low cristobalite (SiO2) by DFT-PBEsol => lattice constant a 5.031 Å, lattice constant c 7.015 Å; vs measured: a = 4.973, c = 6.926 Å (diffraction)
2H-WSSe, nanosheet, 2-layer by DFT (LDA) (remark: doubtful) => electron affinity 3.65 eV
Ga2In2SbP3 (R3m, no. 160) by PET-MAD-S 1.6 (machine-learned potential) => elastic constant C44 29.45 GPa, highest zone-centre vibration of the computed cell 364.7 cm⁻¹, Poisson's ratio (Hill average) 0.282, Vickers hardness (empirical estimate) 4.653 GPa, longitudinal speed of sound in a polycrystal 4.572 km/s, transverse speed of sound in a polycrystal 2.518 km/s
Pt2Sn3 (P63/mmc), (0001) surface, 6.5 Å film by PET-OMAD-S (machine-learned potential) => surface energy 0.81 J/m2
ordered In0.2Ga0.8P(11-20) slab (R3m, no. 160), 3.9 Å thick film by DFT (LDA) => electron affinity 3.80 eV
Si(001) slab, d_slab = 4.1 Å, hydrogen termination by HSE06@PBE => electron affinity 3.15 eV
ZnMgSiO4 (I212121, no. 24), Ga_Zn, 1/4 substitution by DFT-PBEsol (remark: doubtful) => net spin moment of the cell 0.258 μB, largest spin moment on one atom 0.056 μB
SnCdLi(11-20) slab (P63/mmc, no. 194), 9.6 Å thick film by DFT-PBEsol => density of states within about 0.2 eV of the Fermi level 0.336 states/eV per atom
Cs2RbI3 (I4/mmm), (110) surface, 11.3 Å film by PBE+D3 => calculated band gap 3.81 eV
Ga3In3Se2Te4 (Cm, no. 8) by PBE+D3(BJ) => calculated smallest direct gap 0.402 eV
hexagonal Na3Sb(0001) slab (P63/mmc, no. 194), 14.2 Å thick film by hybrid DFT (HSE06) => calculated band gap 1.12 eV; vs measured: Na3Sb (hexagonal, P63/mmc): band gap 1.1 eV (n-type photocathode)
Ti2CaBaO6 (P4mm, no. 99), V_O (q = 0) (site 3 of 4), 30-atom cell, chemical potentials of the pure elements by r2SCAN+rVV10 (remark: doubtful: it includes the strain energy of another functional's geometry) => defect formation energy 6.01 eV
AgCuAl (P3m1) by DFT (LDA) => density of states within about 0.4 eV of the Fermi level 0.313 states/eV per atom
AlLiPI(11-20) slab (R3m, no. 160), 6.3 Å thick film by DFT (LDA) (remark: doubtful: the cells may differ in a second way, such as a distortion that only some of them made, so their differences needn't come from the stated change) => surface energy -0.13 J/m2
Hf2S (P63/mmc, no. 194), Se_S, 1/8 substitution by MS2 (remark: doubtful) => density of states within about 0.4 eV of the Fermi level 0.396 states/eV per atom
AlAs (Pa-3, no. 205), V_As (q = 0), 32-atom supercell, Al-rich conditions by DFT-PBE (remark: doubtful: it includes the strain energy of another functional's geometry) => defect formation energy 2.03 eV
Pb2Ge2Se2STe3 (Cm, no. 8) by DFT (r2SCAN) (remark: doubtful: it includes the strain energy of another functional's geometry) => energy of mixing from Pb2Ge2Se3Te3 and Pb2Ge2S3Te3 in the Cm structure -9.196 meV/atom
CaLi2GeO4(100) slab (I-42m, no. 121), 5.1 Å thick film by DFT-PBE => electron affinity 3.42 eV
CsSnI2Cl (P4/mmm) by optB88-vdW => hole mass (harmonic mean over directions) 0.074 m_e, shear modulus (Hill average) 8.68 GPa, Young's modulus (Hill average) 22.60 GPa, highest zone-centre vibration of the computed cell 52.59 cm⁻¹, Poisson's ratio (Hill average) 0.302, longitudinal speed of sound in a polycrystal 2.760 km/s
CoFeB2(100) slab (Pmn21, no. 31), 6.0 Å thick film by DFT-PBE => calculated band gap 0.00 eV
FePCl (Pmn21, no. 31), S_Cl, 25% S doping by TPSS => net spin moment of the cell 1 μB, largest spin moment on one atom 0.627 μB
corundum-type In2O3(0001) slab (R-3c, no. 167), 7.2 Å thick film by MACE-MPA-0 (machine-learned potential) => surface energy 1.07 J/m2
WGeSi(110) slab (I4mm, no. 107), 9.2 Å thick film by DFT (LDA) (remark: doubtful: it includes the strain energy of another functional's geometry) => surface energy 2.30 J/m2
V2CaO6(110) slab (C2/m, no. 12), 6.8 Å thick film by DFT-PBEsol => surface energy 0.47 J/m2
MgHg2SeTe2(100) slab (I-4m2, no. 119), 6.9 Å thick film by rSCAN => electron affinity 4.43 eV
Si7C (P-43m, no. 215), N_Si (next to 1 C), 1/28 substitution by DFT-PBE => density of states within about 0.4 eV of the Fermi level 0.129 states/eV per atom
SnGeSe4 (C2/m) by PBE+D3 (remark: doubtful: it includes the strain energy of another functional's geometry) => energy of formation -0.25 eV/atom
GaAl2As3 (I-4m2), S substituting for As (next to 2 Al and 2 Ga), 6.67% S by DFT-PBE => lattice constant a 4.059 Å, lattice constant c 17.20 Å, mean distance from the doped site to its 4 nearest neighbours 2.496 Å, change in volume per atom 0.017 %
CuSe2(001) slab (Pnnm, no. 58), 9.5 Å thick film by PBE+D3(BJ) => work function 5.09 eV
Ti2ZrPb3O9 (P4mm, no. 99), Li_Pb (site 3 of 3), 1/6 substitution by vdW-DF-cx (remark: doubtful: it includes the strain energy of another functional's geometry) => substitution energy 0.51 eV
lautite (CuAsS), (100) face, 5.6 Å thick film by DFT (LDA) (remark: doubtful: it includes the strain energy of another functional's geometry) => surface energy 0.67 J/m2
rock-salt BaS(110) slab, 11.4 Å thick film by DFT (r2SCAN) => ionization energy 3.86 eV; vs measured: BaS (cubic, Fm-3m): ionisation energy 4.9 eV (298 K, photoelectric threshold)